Calculated properties

L10 FeNi (space group P4/mmm, No. 123) by PBEsol -> volume per atom 10.8 Å³/atom [expt.: volume 11.49 Å³/atom (diffraction)]
CoPd (space group R-3m, No. 166), +0.75% uniaxial strain along [0001] by MEAM (force field) -> volume per atom 13.2 Å³/atom
PbCaTi<sub>2</sub>O<sub>6</sub> (space group P4/mmm, No. 123) by MACE-MPA-0 (machine-learned potential) -> volume per atom 12.2 Å³/atom
GeSn5N8 (space group F-43m), -1.5% uniaxial strain along [001] by PBEsol -> volume per atom 12.6 Å³/atom
Ni<sub>2</sub>SeO (space group P4/mmm, No. 123), at 7.5 GPa by PBEsol -> volume per atom 11.6 Å³/atom
Sb<sub>2</sub>WSe<sub>6</sub> (space group Aea2, No. 41) by PBEsol -> volume per atom 26.3 Å³/atom
Fe<sub>5</sub>Ni<sub>3</sub> (space group C222, No. 21), +2% biaxial strain in the (001) plane by EAM (force field) (remark: doubtful: it relaxed to a cell whose proportions differ from the given one's by over 8%) -> volume per atom 11.4 Å³/atom
Zn<sub>4</sub>GeSiO<sub>8</sub> (space group P3m1, No. 156) by AM05 -> volume per atom 11.0 Å³/atom
BiSbSeTe2 (space group C2/m) by rev-vdW-DF2 -> volume per atom 31.8 Å³/atom
InNaO (space group P4/mmm), -1% biaxial strain in the (001) plane by rev-vdW-DF2 -> volume per atom 16.9 Å³/atom
Sr<sub>3</sub>ZnFe<sub>2</sub>O<sub>6</sub> (space group P4/mmm, No. 123) by PET-OMat-S (machine-learned potential) -> volume per atom 14.3 Å³/atom
SnSb (space group P6/mmm, No. 191) by r²SCAN -> volume per atom 28.1 Å³/atom [expt.: SnSb (Fm-3m): volume 28.79 Å³/atom (diffraction)]
CoFe (space group Pm-3m, No. 221) by PBEsol -> volume per atom 10.9 Å³/atom [expt.: volume 11.66 Å³/atom (diffraction)]
MgCoMn<sub>3</sub>O<sub>8</sub> (space group R-3m, No. 166) by PBE+U -> volume per atom 11.4 Å³/atom
BAl5N5P (space group P3m1) by LDA -> volume per atom 10.6 Å³/atom
Cd2NF (space group R-3m) by PBEsol -> volume per atom 14.1 Å³/atom
SnGe7Se8 (space group Cm), +1.6% biaxial strain in the (001) plane by r2SCAN+rVV10 -> volume per atom 24.8 Å³/atom
CoNiSi<sub>4</sub> (space group P4/mmm, No. 123), +0.75% uniaxial strain along [100] by PBE -> volume per atom 13.0 Å³/atom
MoReS<sub>4</sub> (space group P-6m2, No. 187) by PBE+D3(BJ) -> volume per atom 16.9 Å³/atom
NiCuAl<sub>6</sub> (space group P-6m2, No. 187), at 12 GPa by LDA -> volume per atom 13.2 Å³/atom
RuPtNi<sub>2</sub>Si<sub>4</sub> (space group Pm, No. 6), +3% uniaxial strain along [100] by PBE -> volume per atom 13.5 Å³/atom
In2Te5 (space group I4/m) by r2SCAN+D4 -> volume per atom 34.9 Å³/atom [expt.: In2Te5 (C2/c): volume 35.19 Å³/atom (diffraction)]
Ca<sub>2</sub>TiPbO<sub>6</sub> (space group Amm2, No. 38) by r²SCAN -> volume per atom 13.7 Å³/atom
SrAl2ZrO6 (space group I-42m), at 2.5 GPa by rigid-ion Morse (force field) -> volume per atom 10.2 Å³/atom